{"compound": "tetragonal Zn4S3Se", "space_group": "P-4m2, #115", "method": "Stillinger-Weber (force field)", "cell volume per atom [Å3/atom]": 20.6}
{"compound": "CsCuAs", "space_group": "C2/m", "system": "-0.5% biaxial strain in the (100) plane", "method": "DFT-LDA", "computed energy band gap [eV]": 0.00}
{"compound": "rhombohedral KB2AsO6", "space_group": "R-3, #148", "system": "at the lattice parameters of KB2SbO6", "method": "DFT (PBEsol)", "electron effective mass [m₀]": 1.11}
{"compound": "orthorhombic Pd3Fe2Mn2", "space_group": "Imm2, #44", "method": "PBEsol+DMFT", "largest persistent d-electron local moment in the paramagnet [μB]": 2.828, "largest instantaneous d-shell magnetic moment [μB]": 3.225}
{"compound": "trigonal Pb4GeSi7", "space_group": "P3m1, #156", "system": "at 8 gigapascals", "method": "DFT (PBEsol)", "remark": "doubtful: it relaxed to a cell whose proportions differ from the given one's by over 8%", "cell volume per atom [Å3/atom]": 22.4}
{"compound": "rhombohedral ZnW2C", "space_group": "R-3m, #166", "method": "DFT (r2SCAN)", "formation energy from the elements [eV per atom]": 0.20}
{"compound": "tetragonal scheelite VBiO4", "system": "under biaxial strain of +1.6% in the (001) plane, other dimensions fixed", "method": "DSH", "computed energy band gap [eV]": 4.15}
{"compound": "A15 Fe", "space_group": "Pm-3n, #223", "method": "PBEsol+DMFT", "largest persistent d-electron local moment in the paramagnet [μB]": 1.845, "largest instantaneous d-shell magnetic moment [μB]": 2.405, "quasiparticle mass renormalisation": 4.599}
{"compound": "tetragonal GeTiO3", "space_group": "P4mm, #99", "system": "at 4 gigapascals", "method": "hybrid DFT (HSE06)", "electron effective mass [m₀]": 0.38}
{"compound": "SrCa2In2As4", "space_group": "P1", "system": "P1 order", "method": "DFT-LDA", "remark": "doubtful: it includes the strain energy of another functional's geometry", "energy difference ΔE with respect to the C2/m ordered configuration [meV atom⁻¹]": -1.275}
{"compound": "tetragonal MgCdSTe", "space_group": "I-4m2, #119", "method": "r2SCAN-L", "N(E) within ~0.2 eV of EF [states/eV per atom]": 0.063}
{"compound": "trigonal SnInNaF6", "space_group": "P312, #149", "method": "TASK", "directionally averaged hole effective mass (harmonic mean) [m₀]": 1.829}
{"compound": "monoclinic Al5Ga3PAs7", "space_group": "Pm, #6", "method": "PET-OMAD-S (machine-learned potential)", "cell volume per atom [Å3/atom]": 22.5}
{"compound": "rhombohedral VS2H", "space_group": "R3m, #160", "method": "HSE06+D3(BJ)", "cell volume per atom [Å3/atom]": 12.1}
{"compound": "trigonal WSSe", "space_group": "P3m1, #156", "system": "P3m1 configuration, 33% heteroatomic pairs", "method": "HSE06+D3", "energy measured from that of the P3m1 ordering with an unlike-pair fraction of 13% [meV atom⁻¹]": -0.493}
{"compound": "Nb10Mo", "space_group": "C2/m", "method": "DFT (PBEsol)", "bulk elastic modulus [GPa]": 190}
{"compound": "monoclinic In2AgAu8", "space_group": "C2/m, #12", "method": "OFR2", "N(E) within ~0.4 eV of EF [states/eV per atom]": 0.296}
{"compound": "tetragonal Zn4CuPt5", "space_group": "P4/mmm, #123", "method": "PET-OMat-S (machine-learned potential)", "G_Hill [GPa]": 61.69, "E_Hill [GPa]": 165.6, "C11 [GPa]": 276.0, "C12 [GPa]": 107.5, "C13 [GPa]": 152.4, "C33 [GPa]": 200.9}
{"compound": "monoclinic PdNb2Ta8", "space_group": "C2/m, #12", "system": "under uniaxial strain of +1.6% in the [010] direction, other dimensions fixed", "method": "DFT (r2SCAN)", "average nearest-neighbour interatomic distance [Å]": 2.850, "shortest Nb–neighbor distance in the first coordination shell [Å]": 2.853, "distance from Nb to its farthest first-shell neighbor [Å]": 2.863}
{"compound": "NiCO3", "space_group": "R-3c", "method": "DFT (PBEsol)", "remark": "not the ground state", "cell volume per atom [Å3/atom]": 8.7, "lab value": "volume = 9.05 Å³/atom (diffraction)"}
{"compound": "Heusler AlCo2Nb", "system": "ε_[001] = -1.5%, uniaxial", "method": "LDA+SOC", "net magnetization [μB per atom]": 0.42, "lab value": "unstrained AlCo2Nb (L2_1, Fm-3m): saturation moment per atom = 0.338 μB"}
{"compound": "SrNi2Sn2", "space_group": "I4/mmm", "method": "DFT-LDA", "N(E) within ~0.2 eV of EF [states/eV per atom]": 0.649}
{"compound": "tetragonal Cu3CS4", "space_group": "I-42m, #121", "method": "r2SCAN+D3(BJ)", "N(E) within ~0.2 eV of EF [states/eV per atom]": 0.618}
{"compound": "tetragonal MgAg2SiTe4", "space_group": "I-4, #82", "method": "PET-OMat-S (machine-learned potential)", "G_Hill [GPa]": 14.47, "E_Hill [GPa]": 38.59, "C11 [GPa]": 51.41, "C12 [GPa]": 32.04, "C13 [GPa]": 32.55, "C33 [GPa]": 50.47}